First-principles data

Q: What does PBE+D3(BJ) give for ordered W₀.₇₅Mo₀.₂₅Te₂ (Pm) (under 2 GPa pressure)?
A: The density of states within about 0.4 eV of the Fermi energy is 0.314 states/eV per atom.

Task: estimate the PET-OMAD-S (machine-learned potential) result for AgCuAl (C2/m).
Answer: Voigt–Reuss–Hill shear modulus 41.62 GPa, Hill-averaged Young's modulus 111.6 GPa, νH 0.341, aggregate compressional wave velocity VP 4.745 km s⁻¹, vt (polycrystal) 2.331 km s⁻¹ and Debye temperature from elastic wave velocities 320.8 K

Task: estimate the MACE-MPA-0 (machine-learned potential) result for AsIn₂N (Pmn2₁) ((001) in-plane biaxial strain of +3.6%) (remark: without LO-TO splitting).
Answer: highest Γ-point phonon frequency 453 cm^-1

Q: What does DFT (PBE) give for NiAs-type MnSe (P63/mmc)?
A: The mean atomic volume is 19 A^3/atom.
In the lab, MnSe (P63mc) shows a volume of 24.70 Å³/atom (diffraction).

Task: estimate the MACE-MPA-0 (machine-learned potential) result for AlIr₂Si₂ (P-3m1) (remark: without LO-TO splitting).
Answer: highest Γ-point phonon frequency 370 cm^-1

Q: What does DFT (PBEsol) give for Ge₆Si₅Zr (P3m1)?
A: The mean atomic volume is 22 A^3/atom.

Task: estimate the DFT (PBE) result for SnCO4 (P2) (remark: doubtful: it includes the strain energy of another functional's geometry).
Answer: E_form -1.1 eV atom⁻¹

Task: estimate the GFN1-xTB (tight binding) result for CGe₃Si₄ (P-43m).
Answer: mean atomic volume 19 A^3/atom

Q: What does MACE-MPA-0 (machine-learned potential) give for rutile manganese dioxide (+1% uniaxial deformation along [001])?
A: The E_strain is 0.852 meV/atom and the stress along the uniaxial loading direction (positive for tension) is 2.772 GPa.

Q: What does r2SCAN meta-GGA give for Pu2C3-type yttrium sesquicarbide ((001) in-plane biaxial strain of +2.25%)?
A: The mean atomic volume is 14 A^3/atom.

Q: What does MACE-MPA-0 (machine-learned potential) give for La₃O₆Ti (Pm)?
A: The lowest optical-branch frequency at the BZ center (negative for an imaginary mode) is 78.84 cm^-1.

Q: What does optB88-vdW give for HfLi₂O₆W (R3) (remark: doubtful: it includes the strain energy of another functional's geometry)?
A: The E_form is -2.9 eV atom⁻¹.

Task: estimate the DFT (PBEsol) result for Ge₂S₅Sb₂ (Cm) ((001) in-plane biaxial strain of +2%).
Answer: E_strain 5.546 meV/atom and average in-plane normal stress (+ tensile, − compressive) 1.928 GPa

Q: What does MACE-MPA-0 (machine-learned potential) give for Hf₂O₈TiV (P-42m)?
A: The mean atomic volume is 11 A^3/atom.

Q: What does HSE06 hybrid DFT give for AlAs₂Ga₂Sb (P3m1) ((10-10) in-plane biaxial strain of +2%) (remark: doubtful: the step to a band edge, which was taken from another method's bands, may not hold here)?
A: The calculated minimum direct band gap is 0.168 eV.

Q: What does DFT (PBEsol) give for ZrMg (P4/mmm) (on the lattice of PdMg)?
A: The elastic stiffness coefficient c44 is 112.8 GPa.

Task: estimate the PET-MAD-S 1.6 (machine-learned potential) result for GaAlBN3 (P3m1).
Answer: E_form -0.9 eV atom⁻¹

Q: What does r2SCAN meta-GGA give for NbSi₈V₂W (Pmmm) (under 8 GPa pressure)?
A: The density of states within about 0.4 eV of the Fermi energy is 0.306 states/eV per atom.

Q: What does DFT-LDA give for Hf₂NbO₈Zr (Pmm2) ((010) in-plane biaxial strain of +1.2%)?
A: The cell length a is 3.569 Å, the b is 3.495 Å, the unit cell dimension c is 10.20 Å, the mass per unit volume is 8.737 g/cm^3, the average nearest-neighbour interatomic distance is 2.040 Å and the shortest Hf–X distance (X in the first shell) is 2.041 Å.

Task: estimate the DFT (PBEsol) result for CsI₆Pb₂Rb (P4/mmm).
Answer: E_form -1.1 eV atom⁻¹

Task: estimate the DFT (PBEsol) result for FeVN2 (R-3m).
Answer: density of states within about 0.2 eV of the Fermi energy 0.844 states/eV per atom and mean Fermi velocity ⟨vF⟩ 2.575 10⁵ m/s

Q: What does r2SCAN meta-GGA give for AlAuC₂Mn₆ (P4/mmm)?
A: The net magnetic moment μ is 2.0 μB per atom.

Q: What does HSE06@PBE give for SrSnHf2O6 (P4/mmm)?
A: The calculated minimum direct band gap is 4.173 eV.

Q: What does PBE+D3(BJ) give for BiI (Pm-3m) (remark: doubtful)?
A: The density of states within about 0.2 eV of the Fermi energy is 0.781 states/eV per atom.